Computed values

Compound  Space group  System  Theory  Remark  Result  expt.
half-Heusler IrZrAs  -  (110) face, 4.3 Å thick  HSE12s  -  calculated smallest direct gap 0.484 eV  -
ellisite (Tl3AsS3)  R3m, rhombohedral  -  DFT (LDA)  -  volume 24.6 Å³ per atom  volume 26.41 Å³/atom (diffraction)
CrMnBa2P4O14  P1, triclinic  -  DFT (PBEsol)  -  net magnetic moment 0.41 μB per atom  -
Pt3TeS2Se3  Cm, monoclinic  two-dimensional structure, 1L nanosheet  DFT (LDA)  doubtful  ionization potential 5.54 eV  -
Ta4Mo5  I4/mmm  (110) surface, 20.3 Å film  DFT (r2SCAN)  -  density of states within about 0.2 eV of the Fermi level 0.663 states/eV per atom  -
ZnRh2Hf  Fm-3m, cubic  neutral H interstitial, 32-site supercell  GAM  -  density of states within about 0.4 eV of the Fermi level 0.341 states/eV per atom  -
PtWNb14  Cmmm, orthorhombic  vanadium replacing Nb (site 3 of 6), 1 of 28 replaced  r2SCAN+SOC  -  density of states within about 0.4 eV of the Fermi level 1.007 states/eV per atom  -
Fe3Ni2  Pmna  (100) surface, 6.0 Å film  DFT (PBEsol)  -  calculated band gap 0.00 eV  -
Ag3CrS4  I-42m, tetragonal  As replacing S, 1 of 16 replaced  hybrid DFT (HSE06)  -  net spin moment of the cell 4.242 μB; largest spin moment on one atom 2.068 μB  -
ScHf3N4  Pm-3m  neutral N vacancy (next to 6 Hf), 32-atom cell  DFT (LDA)  -  density of states within about 0.4 eV of the Fermi level 0.297 states/eV per atom  -
Ce2O2S  P-3m1, trigonal  (11-20) face, 3.9 Å thick  hybrid DFT (HSE06)  -  ionization potential 3.81 eV  -
AlN  Fm-3m, cubic  B replacing Al, 1 of 16 replaced  DFT (r2SCAN)  -  lattice constant a 4.041 Å; mean distance from the doped site to its 6 nearest neighbours 1.916 Å; change in volume per atom 0.544 %  -
AlCuPt  F-43m, cubic  -  DFT (r2SCAN)  -  volume 16.4 Å³ per atom  -
Ta2V3W  R-3m  neutral V-on-W antisite, 24-atom cell, from the pure elements  r2SCAN+D3(BJ)-ATM  -  formation energy 0.29 eV  -
Sb2Se3  P21/m, monoclinic  (010) face, 6.0 Å thick  HISS  doubtful: it includes the strain energy of another functional's geometry  surface energy 0.27 J/m²  -
Cr9W2Mo2  R3m, rhombohedral  -  DFT (r2SCAN)  -  density of states within about 0.4 eV of the Fermi level 1.063 states/eV per atom; energy of mixing from W4Cr9 and Mo4Cr9 in the R-3m structure 0.145 meV/atom  -
Cu4Ag5  P-3m1, trigonal  neutral Ag vacancy defect (site 3 of 3), 36-site supercell  DFT (r2SCAN)  -  density of states within about 0.4 eV of the Fermi level 0.279 states/eV per atom  -
Sn4AgMg5  P4/mmm, tetragonal  -  r2SCAN-L  -  density of states within about 0.2 eV of the Fermi level 0.395 states/eV per atom  -
Ni2Zr2GeSb  I-42d, tetragonal  (110) face, 8.4 Å thick  DFT (r2SCAN)  -  surface energy 1.64 J/m²  -
V3Se  Pm-3n  -  HSEsol  -  density of states within about 0.4 eV of the Fermi level 0.448 states/eV per atom  -
RhNb15  Pm-3m, cubic  Sc replacing Nb (site 4 of 4), 1 of 30 replaced  PET-MAD-S 1.6 (machine-learned potential)  -  substitution energy 0.16 eV  -
Co2YP2  P4/nmm, tetragonal  -  PBEsol+DMFT  -  largest lasting moment of a d shell in the paramagnet 0.327 μB; largest instantaneous moment of a d shell 1.416 μB; mass enhancement of the quasiparticles 1.440  -
SrCu2Sn  P63/mmc  (11-20) surface, 8.8 Å film  rev-vdW-DF2  -  work function 3.79 eV  -
FeLuNO  P4/mmm, tetragonal  (110) face, 4.6 Å thick  DFT (r2SCAN)  -  work function 2.62 eV  -
CoCaSb2  P4/nmm, tetragonal  Mn replacing Co, 1 of 8 replaced  r2SCAN+rVV10  doubtful: it includes the strain energy of another functional's geometry  substitution energy -0.18 eV  -
Rh8V  -  (100) surface slab, parent-cubic {110} orientation, thickness of about 8 Å, with replacement of the outermost rhodium by cobalt  DFT (PBEsol)  doubtful  work function 4.53 eV  -
Zn2HgSSe2  Pm, monoclinic  Ga replacing Zn (site 2 of 4), 1 of 8 replaced  DFT (r2SCAN)  -  substitution energy 1.23 eV  -
GaMg2  R32, rhombohedral  (10-10) face, 6.2 Å thick  HSE12  doubtful: it includes the strain energy of another functional's geometry  surface energy 0.72 J/m²  -
AuAgAsPO4  Pm, monoclinic  -  HSE06+D3(BJ)  doubtful: it includes the strain energy of another functional's geometry  energy of mixing from AgAuP2O4 and AgAuAs2O4 in the Pm structure 16.92 meV/atom  -
InPdBa  C2/m, monoclinic  (010) face, 9.5 Å thick  DFT (r2SCAN)  -  mean distance to the nearest neighbour 2.815 Å; distance between the film's outermost nuclei 7.230 Å; shortest distance between two atoms 2.637 Å  -
Te  P3121, trigonal  Ca on a lattice site, 3.7% Ca doping  hybrid DFT (HSE06)  doubtful: the k-mesh, or the interpolation on it, may be too coarse  calculated gap between filled and empty levels 0.000 eV  -
W6Ta6S12SbTe11  P31m, trigonal  -  HISS  -  density of states within about 0.4 eV of the Fermi level 0.390 states/eV per atom  -